crystal & space group & system & theory & remark & result & experiment \\
\hline
Nb1 Sc1 Se6 & - & isolated sheet, with the lattice vectors of LuNbSe6 & GGA-PBE & doubtful & E_vac − EF 5.6 eV & - \\
I-AuBr & I41/amd & shear strain of +1.2% between the [001] and [100] directions & PBE+D3(BJ) & - & effective mass of electrons 0.18 m_0 & - \\
Cl3 Hg1 Sr1 & R3c & - & PET-MAD-S 1.6 (machine-learned potential) & without LO-TO splitting & highest-frequency Γ mode without LO–TO splitting 223 1/cm & - \\
Al1 Ga2 Sb3 & P3m1 & +2% biaxial strain parallel to (10-10) & HSEsol & - & calculated E_gap 0.7 eV & - \\
spinel CdCr2S4 & Fd-3m & spins alternating (001) planes & GGA-PBEsol & doubtful: it includes the strain energy of another functional's geometry & energy relative to the FM-initialized state 46.23 meV per Cr atom & - \\
Lu2 N3 Y1 & Immm & - & r²SCAN & - & bulk modulus K 180 GPa & - \\
2H-AlN & - & -0.5% [0001] uniaxial strain & GGA-PBEsol & - & static relative permittivity 9 & unstrained AlN (hexagonal, P63mc): static permittivity = 8.5 \\
Bi1 K1 O6 Ti2 & Amm2 & - & GGA-PBE & - & density 5.712 g/cm³; average nearest-neighbor distance 2.003 Å; length of lattice vector a 7.819 Å; b lattice parameter 5.619 Å; unit-cell parameter c 5.820 Å; Bi-site bond length averaged over the 12 nearest neighbours 2.786 Å & K0.5Bi0.5TiO3 (alloy, tetragonal, P4mm): density = 5.77 g/cm³ (ceramic, 298 K, X-ray density, powder XRD Rietveld) \\
Pd2GeSi & P21 & +0.8% biaxial strain in the (001) plane & rev-vdW-DF2 & - & density of electronic states g(E) within roughly 0.2 eV on either side of the Fermi level 0.298 states/eV per atom & - \\
BaCaMg4P4 & P2/m & +2% biaxial strain in the (100) plane & HSE06@PBE & - & calculated Eg^dir 1.966 eV & - \\
Cl2 Co1 & - & isolated sheet & HSE & - & calculated E_gap 3.7 eV & - \\
B1 Ga2 P3 & Imm2 & -3% biaxial strain parallel to (001) & GGA-PBEsol & - & largest Ga–ligand distance in the first coordination shell 2.328 Å; strain perpendicular to the (001) plane 2.196 % & - \\
rhombohedral RbGeI3 & - & -1.5% biaxial strain parallel to (10-10) & HSEsol & - & calculated Eg^dir 0.368 eV & - \\
Cd1 Mn1 Te2 & Cm & +3.6% [010] uniaxial strain & GGA-PBEsol & - & magnetic moment 0.0 μB per atom & - \\
Nb1 O6 Pb2 Ru1 & P4/mmm & - & PW91 & - & density of electronic states g(E) within roughly 0.2 eV on either side of the Fermi level 0.275 states/eV per atom; DOS spin polarization near EF -52.49 %; largest local magnetic moment (spin contribution) 0.816 Bohr magnetons & - \\
Ni1 Pd1 Zn2 & Pmmm & - & r²SCAN & - & density of electronic states g(E) within roughly 0.2 eV on either side of the Fermi level 0.268 states/eV per atom; Fermi-surface average of vF 8.142 10⁵ m/s & - \\
α-GeTe & R3m & -1.5% biaxial strain parallel to (0001) & PET-OMat-S (machine-learned potential) & - & cell volume per atom 28 Å³/atom & unstrained GeTe (Fm-3m): volume = 27.16 Å³/atom (diffraction) \\
S1 Se1 W1 & P-3m1 & - & PBE+D3(BJ) & - & density 8.655 g/cm³; average nearest-neighbor distance 2.453 Å; length of lattice vector a 3.223 Å; unit-cell parameter c 12.58 Å; W-site bond length averaged over the 6 nearest neighbours 2.473 Å & - \\
Hf1 O4 W1 & Cmmm & -1.2% biaxial strain parallel to (001) & MACE-MPA-0 (machine-learned potential) & doubtful: it relaxed to a cell whose proportions differ from the given one's by over 8% & cell volume per atom 12 Å³/atom & - \\
C1 N3 Zr6 & R3 & +1.5% [0001] uniaxial strain & GGA-PBE & - & density of electronic states g(E) within roughly 0.2 eV on either side of the Fermi level 0.629 states/eV per atom; strain energy per atom 2.883 meV atom⁻¹; uniaxial stress (tension positive) 4.304 GPa & - \\
Ag1 In2 Ni1 Pd1 & P3m1 & +0.75% biaxial strain parallel to (0001) & DFT-LDA & - & density of electronic states g(E) within roughly 0.2 eV on either side of the Fermi level 0.514 states/eV per atom & - \\
Na2SO4-V & - & +3% biaxial strain parallel to (001) & r²SCAN & doubtful & hole effective mass mh* harmonically averaged over directions 6.758 m_0; strain energy per atom 5.565 meV atom⁻¹ & - \\
rock-salt InAs & - & - & GGA-PBEsol & without LO-TO splitting & highest-frequency Γ mode without LO–TO splitting 122 1/cm & InAs (F-43m): highest zone-centre phonon = 221.8 cm⁻¹ (polycrystal, 295 K, micro-Raman) \\
Ge2 S2 Sc2 Te3 & Cm & under an applied pressure of 3 GPa & PET-OMAD-S (machine-learned potential) & - & cell volume per atom 24 Å³/atom & - \\